Simulation summary

| compound | symmetry | system | observed | theory | result |
|---|---|---|---|---|---|
| Au4Al5Ga3 | P-42m | - | - | DFT (PBE) | volume 18.9 Å³/atom |
| stannous sulfide | Fm-3m | with the lattice vectors of PbS | - | DFT (PBE) | mean distance to the nearest neighbour 3.000 Å; mean distance from the Sn site to its 6 nearest neighbours 3.000 Å |
| Fe5Co4Ni | R-3m | (0001)-plane biaxial strain: +1.5% | unstrained Fe5Co4Ni (alloy, Im-3m): saturation moment per atom 2.126 μB (300 K, VSM saturation at room temperature) | DFT (PBEsol) | magnetic moment 2.12 μB/atom |
| Rb3K3Au2O2 | P-4m2 | +2.4% uniaxial strain along [110] | - | revPBE | computed band gap 0.35 eV |